## Sc3Ga2Al3P8 (Cmm2), +1.6% biaxial strain in the (001) plane
TPSS results
harmonic average of the effective mass of holes over crystal directions: 1.602 m0

## double perovskite Sr2AlTaO6 (Fm-3m, cubic), +1% (110) biaxial strain
r²SCAN results
remark: doubtful
harmonic average of the effective mass of holes over crystal directions: 1.152 m0

## RaCaScNbO6 (F-43m, cubic)
r²SCAN results
remark: doubtful
harmonic average of the effective mass of holes over crystal directions: 1.417 m0

## Cd4GeSiO8 (P2/m), +2.4% biaxial strain in the (010) plane
r²SCAN results
remark: doubtful: two programs disagree under PBEsol
harmonic average of the effective mass of holes over crystal directions: 1.679 m0

## Y3InS6 (Cmc21), -2.25% uniaxial strain along [100], other dimensions held
r²SCAN results
remark: doubtful
harmonic average of the effective mass of holes over crystal directions: 0.630 m0

## ZnSb2SeSCl2 (Cm, monoclinic)
AM05 results
harmonic average of the effective mass of holes over crystal directions: 0.673 m0

## AgCdAlTe3 (Cm, monoclinic), +1.6% (001) biaxial strain, out-of-plane dimension fixed
LDA results
remark: doubtful: the gap is so narrow that the bands may be inverted
harmonic average of the effective mass of holes over crystal directions: 0.666 m0

## Sr2CN2F2 (P-3m1, trigonal)
optB86b-vdW results
remark: doubtful
harmonic average of the effective mass of holes over crystal directions: 6.082 m0

## C34H22S4 (C2/m, monoclinic), at p = 1 GPa
SCC-DFTB+LJ (tight binding) results
remark: doubtful
harmonic average of the effective mass of holes over crystal directions: 3.034 m0

## CsPbBr3 (P4/mbm), -1% uniaxial strain along [001]
TASK results
harmonic average of the effective mass of holes over crystal directions: 0.269 m0
lab value: unstrained CsPbBr3 (Pnma): hole mass 0.26 m_e (angle-resolved photoelectron spectroscopy)

## CH7P7S4 (Pc, monoclinic)
LDA results
harmonic average of the effective mass of holes over crystal directions: 3.202 m0

## Ba2Mg2Sb3 (C2/m, monoclinic), uniaxially strained by +0.5% along [001]
PBEsol results
remark: doubtful: the gap is so narrow that the bands may be inverted
harmonic average of the effective mass of holes over crystal directions: 0.381 m0

## anatase-type SnO2 (I41/amd), on the lattice of ZrO2
optB88-vdW results
harmonic average of the effective mass of holes over crystal directions: 4.709 m0

## monoclinic Cu2SiS3, applied [100]–[010] shear of +5.4%
r2SCAN+D3(BJ)-ATM results
harmonic average of the effective mass of holes over crystal directions: 0.731 m0
strain energy per atom: 6.741 meV/atom
τ_shear: 2.312 GPa

## Al6As5Sb (Pm, monoclinic)
PBEsol results
harmonic average of the effective mass of holes over crystal directions: 0.249 m0
median photon energy hν for optical transitions: 4.070 eV

## orthorhombic AgCNS, uniaxially strained by -1% along [001]
PBEsol results
harmonic average of the effective mass of holes over crystal directions: 0.787 m0
strain energy per atom: 0.134 meV/atom
uniaxial stress σ (positive in tension): -0.146 GPa

## Sr2UMgO6 (Fm-3m, cubic)
r²SCAN results
harmonic average of the effective mass of holes over crystal directions: 3.092 m0
G_VRH: 61.12 GPa
VRH-averaged elastic modulus E: 157.2 GPa
elastic constant C11: 206.6 GPa
elastic constant C12: 80.80 GPa

## ScNbO4 (Cmmm), +0.8% uniaxial strain along [100]
r²SCAN results
harmonic average of the effective mass of holes over crystal directions: 2.095 m0
strain energy per atom: 0.913 meV/atom
uniaxial stress σ (positive in tension): 3.503 GPa

## ordered Mg0.8Zn0.2S (R3m, rhombohedral)
r²SCAN results
harmonic average of the effective mass of holes over crystal directions: 0.678 m0

## ordered PbZr0.5Ti0.5O3 (P4/mmm, tetragonal)
mBJ results
harmonic average of the effective mass of holes over crystal directions: 0.555 m0
median photon energy hν for optical transitions: 6.503 eV

## ordered SnSe0.75Te0.25, two-dimensional crystal, strained +1.5% along both in-plane axes
PBEsol results
remark: doubtful
harmonic average of the effective mass of holes over crystal directions: 0.100 m0

## C18H14N2O2Te2 (P2_1/c, monoclinic)
r²SCAN results
remark: doubtful
harmonic average of the effective mass of holes over crystal directions: 3.209 m0

## LaBiAl2O6 (P-3m1, trigonal)
PBEsol results
harmonic average of the effective mass of holes over crystal directions: 1.913 m0
median photon energy hν for optical transitions: 7.491 eV

## CaMgMo2N6 (P1, triclinic), -1% (010) biaxial strain
vdW-DF results
remark: doubtful: the gap is so narrow that the bands may be inverted
harmonic average of the effective mass of holes over crystal directions: 1.051 m0

## ordered Hf0.5Zr0.5GeO4 (Pm, monoclinic)
r²SCAN results
harmonic average of the effective mass of holes over crystal directions: 2.369 m0

## ordered Ba0.25Ca0.75GeO3 (Pm, monoclinic), -3.6% (100) biaxial strain, out-of-plane dimension fixed
PBEsol results
remark: doubtful
harmonic average of the effective mass of holes over crystal directions: 1.137 m0
strain energy per atom: 41.44 meV/atom

## GaAlSe3 (Cmc2_1, orthorhombic), +2.4% (010) biaxial strain, out-of-plane dimension fixed
r2SCAN+D3(BJ) results
harmonic average of the effective mass of holes over crystal directions: 0.576 m0
strain energy per atom: 12.26 meV/atom
mean in-plane normal stress in the tension-positive convention: 3.530 GPa

## PbAg2C2O6 (P-3, trigonal)
MGGAC results
harmonic average of the effective mass of holes over crystal directions: 2.576 m0

## CdPb4S4Se (R3m), +2.25% uniaxial strain along [11-20], other dimensions held
PBEsol results
harmonic average of the effective mass of holes over crystal directions: 0.207 m0
strain energy per atom: 3.311 meV/atom
uniaxial stress σ (positive in tension): 1.943 GPa

## Y2SnTe4 (Cm, monoclinic), at p = 2 GPa
PBEsol results
remark: doubtful: the gap is so narrow that the bands may be inverted
harmonic average of the effective mass of holes over crystal directions: 0.481 m0

## ordered Na0.5Li0.5In0.5Ga0.5S2 (P1, triclinic)
PBEsol results
remark: doubtful
harmonic average of the effective mass of holes over crystal directions: 1.384 m0

## ScGe2BiTe5 (P3m1, trigonal)
r2SCAN+rVV10 results
harmonic average of the effective mass of holes over crystal directions: 0.208 m0